Simulation summary

We ran PBE+D3(BJ) on MgZnO₂ (#8) (-3% biaxial strain in the (001) plane) and found that its computed direct gap Eg,dir is 1.717 eV. Experimentally, MgZnO2 (alloy, P63mc) has a band gap of 4.5 eV (film).